compound  symmetry  theory  result  experiment
Ba₂Pt₅B₄  C2/m  r²SCAN  states at Fermi level with spin-orbit coupling 0.20 per eV per atom  -
C₉H₁₀EuNO₁₂  P-1  r2SCAN+rVV10  formation energy -1.02 eV/atom  -
SrAu₄Al₈Si  I4/mmm  r²SCAN  electrons per atom (filled shells, Au 5d) 9.5; band centre from the Fermi level (filled shells, Au 5d) -6.18 eV; electrons per atom (filled shells, Al 3p) 2.2; band centre from the Fermi level (filled shells, Al 3p) -3.82 eV; electrons per atom (filled shells, Si 3p) 3.4; band centre from the Fermi level (filled shells, Si 3p) -3.14 eV  -
Li₂In₂Te₃Se  C2  r2SCAN+rVV10  mean Bader basin volume (Li) 4.0 Å³; mean Bader basin volume (In) 23.6 Å³; mean Bader basin volume (Te) 49.9 Å³; mean Bader basin volume (Se) 41.9 Å³  -
HfTaNb₂C₄  P2/m  r²SCAN  colour CIELAB (L*) 67; colour CIELAB (a*) 8; colour CIELAB (b*) 8; colour CIELAB (C*) 12  -
BaCuP  Cmcm  r2SCAN+rVV10  wavelength (dip in reflectance) 520 nm; reflectance (dip in reflectance) 24 %  -
Ni₃Se₄O₁₀Cl₂  C2/m  r2SCAN+U  energy above hull 0.0 meV/atom; density 4.32 g/cm³  -
La₂Pd₃AlSi₄  P-4m2  r²SCAN  reflectance (450 nm) 46 %; reflectance (550 nm) 48 %; reflectance (633 nm) 47 %; reflectance (650 nm) 47 %  -
Mg₂TaNbN₄  P2/m  HSE  theoretical band gap with spin-orbit coupling 0.00 eV  -
Y₂Sc  C2/m  r²SCAN  states at the Fermi level 0.81 per eV per atom  -
LaFeC2  P41  r²SCAN  mean Bader charge (La) 1.63 e; mean Bader charge (Fe) 0.39 e; mean Bader charge (C) -1.01 e  -
FeSe2  Cmce  r2SCAN+rVV10  nearest neighbours (Fe–Se) 2.40 Å  -
RaCe₂Mn₂O₇  I4/mmm  r2SCAN+U  electrons per atom (filled shells, O 2p) 5.0; band centre from the Fermi level (filled shells, O 2p) -3.96 eV  -
Li₂SmHoTe₄  P2/m  r2SCAN+rVV10  electron mass (along b) 0.37 m_e; electron mass (at 7° from c) 0.39 m_e; electron mass (at 7° from the normal to the bc plane) 0.50 m_e  -
Hf₃Ge₂  P4/mbm  r²SCAN  absorption of a small sphere in water (400 to 700 nm) 13 μm²/μm³; absorption of a small sphere in water (700 to 1350 nm) 6.2 μm²/μm³  -
VWMo₂  P4/mmm  r²SCAN  states at Fermi level with spin-orbit coupling 0.45 per eV per atom  -
KAuZrS₃  P2₁/m  r²SCAN  distance to the next valence band 0.95 eV  -
KAuCl₂  R-3m  r2SCAN+rVV10  mean Bader basin volume (K) 20.4 Å³; mean Bader basin volume (Au) 28.1 Å³; mean Bader basin volume (Cl) 27.8 Å³  -
LaCrGeO₅  Pbam  r2SCAN+U  net magnetic moment 0.00 μB/atom  -
Ca₂LaCu₂GaO₇  Ima2  r2SCAN+U  electrons per atom (filled shells, La 5d) 1.2; band centre from the valence band top (filled shells, La 5d) -3.08 eV; electrons per atom (filled shells, La 4f) 0.3; band centre from the valence band top (filled shells, La 4f) -1.85 eV; electrons per atom (filled shells, Cu 3d) 9.2; band centre from the valence band top (filled shells, Cu 3d) -3.65 eV  -
BaCaTiF₇  P2₁/c  r2SCAN+U  distance to the next valence band of its spin 0.00 eV  -
ZrCl2  P-1  r2SCAN+rVV10  volume 23.6 Å³/atom  ZrCl2 (R3m): volume 21.33 Å³/atom (diffraction)
LaMo6Te8  R-3  r2SCAN+rVV10  electrons per atom (filled shells, La 5d) 1.9; electrons per atom (filled shells, La 4f) 0.2; band centre from the Fermi level (filled shells, La 4f) -1.93 eV; electrons per atom (filled shells, Mo 4d) 5.3; band centre from the Fermi level (filled shells, Mo 4d) -2.43 eV; electrons per atom (filled shells, Te 5s) 1.7  -
AuInS  P21/c  r²SCAN  quadrupole coupling size (S) 6.16 MHz; highest NQR line (S) 3.40 MHz  -